Simulation summary

* (1 1 0) zinc telluride surface, 10.9 Å thick film: DFT (PBE) ionization energy 5.2 eV [measured: ionisation energy = 5.75 eV ((110) face)]
* monoclinic MgP$_{2}$SnS$_{6}$ in C2, #5: rev-vdW-DF2 theoretical band gap 1.6 eV
* (0 0 1) alpha-tin surface in Fd$\bar{3}$m, #227, 8.2 Å film with H-terminated surfaces: PBEsol+D3 theoretical minimum direct band gap 0.948 eV [measured: bulk Sn (Fd-3m): band gap = 0 eV (at an unstated temperature)]
* (0 1 0) orthorhombic ThWB$_{4}$ surface in Cmmm, #65, 4.8 Å thick film: PET-OMat-S (machine-learned potential) surface energy per unit area 2.1 J/m^2
* (0001) beta-silicon nitride surface, 4.4 Å thick film: DFT-LDA electron affinity χ 4.9 eV [measured: Si3N4 (amorphous): electron affinity = 2 eV]
* tetragonal AgCuIn$_{4}$ in I422, #97, neutral point defect V$_{\mathrm{Ag}}$, relative to the pure elements, supercell of 24 atoms: r2SCAN meta-GGA formation enthalpy 0.3 eV
* 211 MAX phase Nb$_{2}$AlC, neutral point defect V$_{\mathrm{Al}}$, -0.75% biaxial strain in the (0001) plane of the ordered structure, 32-atom supercell, referenced to the pure elements: PET-OMAD-S (machine-learned potential) formation enthalpy 2.7 eV
* V2Cl2FBr3, sheet: rVV10 net magnetization 0.5 μB/atom
* (1 0 0) monoclinic Cu$_{3}$In$_{2}$AlO$_{6}$ surface in C2/m, #12, 7.0 Å thick film: DFT (PBEsol) electron affinity χ 5.5 eV
* trigonal HfTaNbC$_{3}$ in P$\bar{3}$m1, #164, point defect Zr$_{\mathrm{Hf}}$, 1 in every 6 substituted: SCAN DOS near E$_{F}$ (about ±0.4 eV) 0.258 states/eV per atom
* r-BN in R3m, sheet, 3 layers: rev-vdW-DF2 average distance from each atom to its closest neighbor 1.450 Å, separation of the outermost nuclei along the surface normal 6.580 Å, mean layer spacing 3.289 Å
* nickel: DFT (PBE) N(E$_{F}$) 1.621 states/eV per atom, mean carrier speed at the Fermi energy 2.967 10⁵ m/s, spin polarization around the Fermi energy -80.25 %, maximum site-projected spin moment 0.645 μ_B [measured: ordered moment = 0.62 μB (for Ni, neutron scattering)]
* trigonal Hf$_{3}$S$_{4}$Se$_{2}$ in P$\bar{3}$m1, #164, neutral point defect Cu$_{\mathrm{i}}$, relative to the pure elements, supercell of 36 atoms: PBE+D3(BJ) formation enthalpy 0.4 eV
* Fe3NiSi2 in Amm2: PET-OMat-S (machine-learned potential) formation energy from the elements -0.3 eV atom⁻¹
* tetragonal Hf$_{2}$SnSiO$_{8}$ in I$\bar{4}$m2, #119: DFT (PBE) directional harmonic mean hole mass ⟨1/m$_{h}$*⟩⁻¹ 3.618 m_0, polycrystalline shear modulus in the Voigt-Reuss-Hill approximation 61.32 GPa, E$_{Hill}$ 166.6 GPa, highest Γ-point phonon frequency of the simulation cell 914.7 cm⁻¹, HfSiO$_{4}$–HfSnO$_{4}$ mixing energy (I41/amd endmembers as reference) 33.71 meV/atom, isotropic Poisson ratio (VRH) 0.359
* (11$\bar{2}$0) trigonal lithium indium telluride surface in P3m1, #156, 6.8 Å thick film: PET-OMat-S (machine-learned potential) surface energy per unit area 0.2 J/m^2
* B1 zirconium mononitride, neutral point defect N$_{\mathrm{i}}$, calculated in a cell of 32 atoms: r2SCAN meta-GGA DOS near E$_{F}$ (about ±0.4 eV) 0.316 states/eV per atom
* GaAlO$_{3}$, slab cut parallel to the (0001) plane, around 9 Å in thickness: HSE06@PBE ionization energy 7.9 eV
* tetragonal Sr$_{2}$ZrTiO$_{6}$ in I4/m, #87, point defect Ca$_{\mathrm{Sr}}$, 1 in every 8 substituted: r2SCAN meta-GGA theoretical widest band gap in the vicinity of the Fermi level 3.144 eV, theoretical HOMO-LUMO energy gap ΔE$_{HL}$ 3.144 eV
* (11$\bar{2}$0) rhombohedral MgInAlO$_{4}$ surface in R3m, #160, 8.3 Å thick film: PBE+D3(BJ) (remark: doubtful: it includes the strain energy of another functional's geometry) surface energy per unit area 1.6 J/m^2
* (0 0 1) FeB-type titanium monoboride surface, 4.5 Å thick film: rev-vdW-DF2 DOS near E$_{F}$ (about ±0.2 eV) 0.979 states/eV per atom
* mackinawite (ferrous sulfide) in P4/nmm, #129, two-dimensional structure, 3L: PBE+rVV10L (remark: doubtful) DOS near E$_{F}$ (about ±0.2 eV) 0.531 states/eV per atom
* Ti2Ni2In in P42/mnm: r2SCAN meta-GGA DOS near E$_{F}$ (about ±0.4 eV) 0.667 states/eV per atom
* rhombohedral RuCo$_{3}$GeSi$_{3}$ in R3, #146, point defect Pt$_{\mathrm{Ru}}$, 1 in every 4 substituted: DFT (PBE) total spin magnetic moment of the cell 1.56 μ_B, maximum site-projected spin moment 0.220 μ_B
* Zn3Al5 in P2/m, Sn substituting for Zn (next to 8 Al and 4 Zn), 1 in 12: PET-OMat-S (machine-learned potential) energy of substitution 0.7 eV
* tetragonal GeSc$_{2}$Te$_{4}$ in I$\bar{4}$m2, #119: r2SCAN meta-GGA (remark: doubtful: it includes the strain energy of another functional's geometry) formation energy from the elements -0.9 eV atom⁻¹
* monoclinic CoIrPt$_{4}$Ni$_{2}$Si$_{8}$ in Cm, #8: PW91 (remark: doubtful: it includes the strain energy of another functional's geometry) IrPt$_{2}$NiSi$_{4}$–CoPt$_{2}$NiSi$_{4}$ mixing energy (Pm endmembers as reference) 0.620 meV/atom
* rhombohedral ordered CdS$_{0.5}$Se$_{0.5}$ in R$\bar{3}$m, #166, point defect As$_{\mathrm{S}}$, 25% As doping: DFT (PBE) DOS near E$_{F}$ (about ±0.4 eV) 0.233 states/eV per atom
* triclinic Nb$_{2}$Se$_{3}$ in P$\bar{1}$, #2, neutral point defect V$_{\mathrm{Se}}$ (3-fold site), calculated in a cell of 30 atoms: DFT (PBE) DOS near E$_{F}$ (about ±0.4 eV) 0.513 states/eV per atom
* rhombohedral YSc$_{2}$AlN$_{4}$ in R3m, #160: DFT-LDA formation energy from the elements -2.0 eV atom⁻¹
* orthorhombic ordered Ge$_{0.5}$Si$_{0.5}$O$_{2}$ in Cmmm, #65, neutral point defect V$_{\mathrm{Si}}$, calculated in a cell of 24 atoms: PBE+D3(BJ) (remark: doubtful: the moment doesn't fit the electron count, so bands are partly filled on this k-mesh) total spin magnetic moment of the cell 3.663 μ_B, maximum site-projected spin moment 0.312 μ_B
* hexagonal HfMoN$_{2}$ in P$\bar{6}$m2, #187: MS2 DOS near E$_{F}$ (about ±0.4 eV) 0.422 states/eV per atom